{"formula": "Ga2P2Sr", "sg": "P6_3/mmc", "case": "on the lattice of SrAl2P2", "xc": "SCAN0", "theoretical E_g (direct) [eV]": 1.952, "median of the energy distribution of optical transitions [eV]": 5.130}
{"formula": "Se2W", "sg": "P-6m2", "case": "+5.4% shear strain between [11-20] and [1-100]", "xc": "HSE06", "theoretical E_g (direct) [eV]": 1.961, "measured": "unstrained Se2W (2H, P63/mmc): smallest direct gap = 1.73 eV"}
{"formula": "cubic perovskite F3KZn", "case": "+2.4% biaxial strain in the (110) plane", "xc": "HSE06@PBE", "theoretical E_g (direct) [eV]": 7.514}
{"formula": "Al2GaP3", "sg": "P3m1", "xc": "HSE06", "theoretical E_g (direct) [eV]": 2.946}
{"formula": "O2Sn", "sg": "P6_222", "xc": "GW (G0W0@r2SCAN)", "theoretical E_g (direct) [eV]": 4.608, "measured": "O2Sn (P42/mnm): band gap = 3.5 eV (n-type electrode)"}
{"formula": "B3P2As", "sg": "P3m1", "xc": "rSCAN", "theoretical E_g (direct) [eV]": 2.929}
{"formula": "β-Br3CsSn", "xc": "MGGAC", "theoretical E_g (direct) [eV]": 1.112}
{"formula": "NaNbO2", "sg": "P-6m2", "xc": "LDA", "theoretical E_g (direct) [eV]": 1.763}
{"formula": "Br3CdH3S", "sg": "P1", "case": "on the lattice of H3CdSI3", "xc": "HSE06+D3(BJ)", "theoretical E_g (direct) [eV]": 3.879}
{"formula": "KLaZrSnO6", "sg": "I-4", "case": "-1% biaxial strain in the (110) plane", "xc": "HSE06@PBE", "theoretical E_g (direct) [eV]": 6.156}
{"formula": "Cl4H2Sn2", "sg": "P2_1/c", "xc": "rMS-RPBEl", "theoretical E_g (direct) [eV]": 3.590}
{"formula": "β-SeSn", "case": "+1.5% biaxial strain in the (001) plane", "xc": "HSE06", "theoretical E_g (direct) [eV]": 0.738, "hole conductivity effective mass (directional harmonic mean) [m₀]": 0.110, "measured": "unstrained SeSn (orthorhombic (GeS-type, Pnma)): smallest direct gap = 1.07 eV (single crystal, 20 K, photoreflectance); unstrained SeSn (orthorhombic, distorted NaCl, Pnma): hole mass = 0.15 m_e"}